| crystal | symmetry | method | result | experiment |
|---|---|---|---|---|
| cubic CrCs₂F₆ | Fm3̄m | r²SCAN+U | size of the Cr NMR quadrupolar coupling CQ 39.6 MHz; highest NQR transition frequency for Cr 19.8 MHz; fluorine electric field gradient (Vzz) 8.87 ×10²¹ V/m²; F quadrupolar asymmetry parameter ηQ 0.44 | - |
| tetragonal FeVW | P4/nmm | r²SCAN | computed bandgap energy 0.00 eV | - |
| monoclinic Cl₆K₂NaY | P2₁/c | r²SCAN+rVV10 | K 3p electron count per atom (filled states) 6.0; K 3p-band center vs. VBM (occupied states) -10.82 eV; Y 4d electron count per atom (filled states) 1.6; Cl 3p electron count per atom (filled states) 5.6; Cl 3p-band center vs. VBM (occupied states) -0.82 eV | - |
| orthorhombic Au₂B₃Ir₄ | Amm2 | r²SCAN | bulk modulus B 249 GPa | - |
| Ca2Pt4ZnGe3 | P-4m2 | r²SCAN | Pt 5d electron count per atom (filled states) 9.1; Pt 5d-band center vs. EF (occupied states) -3.82 eV; Zn 3d electron count per atom (filled states) 10; Zn 3d-band center vs. EF (occupied states) -7.53 eV; Ge 4s electron count per atom (filled states) 1.6; Ge 4s-band center vs. EF (occupied states) -9.30 eV | - |
| orthorhombic As₄La₃Y | Cmmm | r²SCAN+rVV10 | La 5d electron count per atom (filled states) 1.9; La 4f electron count per atom (filled states) 0.2; La 4f-band center vs. EF (occupied states) -1.25 eV; Y 4d electron count per atom (filled states) 1.8; As 4s electron count per atom (filled states) 1.6; As 4s-band center vs. EF (occupied states) -9.70 eV | - |
| NaFe2I8 | C2/m | r²SCAN+U+rVV10 | sodium electric field gradient (Vzz) 0.34 ×10²¹ V/m²; Na quadrupolar asymmetry parameter ηQ 0.70; size of the Na NMR quadrupolar coupling CQ 0.843 MHz; highest NQR transition frequency for Na 0.455 MHz; iron electric field gradient (Vzz) -1.59 ×10²¹ V/m²; Fe quadrupolar asymmetry parameter ηQ 0.05 | - |
| orthorhombic CaS₄Sc₂ | Cmcm | r²SCAN | atomic volume 20.8 Å³/atom | CaS4Sc2 (Pnma): volume 20.63 Å³/atom (diffraction) |